First-principles data

| compound | space group | case | observed | functional | computed minimum direct band gap [eV] |
|---|---|---|---|---|---|
| wurtzite MgTe | - | (0001) biaxial strain, ε = +2% | unstrained MgTe (β, wurtzite, P63mc): band gap 3.49 eV (direct) | PBE0@PBE | 3.581 |
| Ga$_{4}$SeS$_{3}$ | Pm | - | - | r2SCAN+D3(BJ) | 2.366 |
| KNaZn$_{2}$F$_{6}$ | Fm$\bar{3}$m | pressure: 12 GPa | - | DFT (PBE) | 3.611 |
| SnSi$_{5}$N$_{8}$ | Pm | - | - | r2SCAN meta-GGA | 3.725 |
| 10H-SiC | P3m1 | at 5 GPa | SiC (3C, F-43m) at ambient pressure: smallest direct gap 6.0 eV (298 K) | PBE0@PBE | 4.819 |
| LaSc$_{2}$S$_{4}$I | P4/mmm | - | - | HSE06 hybrid DFT | 1.522 |
| zinc-blende BP | F$\bar{4}$3m | - | BP (F-43m): smallest direct gap 4.25 eV (film, photo- and electroreflectance) | PBE0 | 5.110 |
| HCdOBr | P6$_{3}$mc | - | - | GW (G0W0@PBE) | 3.252 |